{"formula": "Ti2NbCN2", "sg": "I4/mmm", "xc": "DFT-r2SCAN", "computed energy gap [eV]": 0.00}
{"formula": "AuGa2", "sg": "Fm-3m, #225", "xc": "DFT-PBEsol", "C44 [GPa]": 26.04, "direction-averaged Drude plasma frequency [eV]": 7.635, "direction-averaged ρλ [10⁻¹⁶ Ω m²]": 10.25, "ν (Hill average)": 0.399, "polycrystalline longitudinal elastic wave velocity vl [km s⁻¹]": 3.356, "transverse acoustic velocity vT in polycrystalline form [km s⁻¹]": 1.374}
{"formula": "rocksalt zinc oxide", "sg": "Fm-3m, #225", "xc": "revTPSS", "average volume per atom [Å³/atom]": 9.8, "experiment": "ZnO (P63mc): volume 11.90 Å³/atom (293 K, diffraction)"}
{"formula": "magnesium silicon nitride", "sg": "R-3m, #166", "xc": "DFT-PBEsol", "calculated density [g/cm^3]": 3.959, "nearest-neighbor distance averaged over all atoms [Å]": 1.985, "a [Å]": 2.831, "c lattice constant [Å]": 14.57, "average nearest-neighbor distance at the 6-coordinate Si site [Å]": 1.928, "experiment": "a = 2.838, c = 14.558 Å (powder); MgSiN2 (Pna21): density 3140 kg/m³ (ceramic, 300 K)"}
{"formula": "MoRuCo2", "sg": "P4/mmm, #123", "xc": "DFT-r2SCAN", "formation energy from the elements [eV atom⁻¹]": 0.13}
{"formula": "D03 LaMg3", "xc": "rSCAN", "computed energy gap [eV]": 0.00, "experiment": "band gap 0 eV (a metal, no gap)"}
{"formula": "rhombohedral ScCuO2", "xc": "DFT-PBEsol", "remark": "without LO-TO splitting", "maximum zone-center phonon frequency (no LO-TO splitting) [cm^-1]": 693}
{"formula": "GaAl2P3", "sg": "P3m1, #156", "xc": "DFT-PBEsol", "computed Eg (direct) [eV]": 2.024}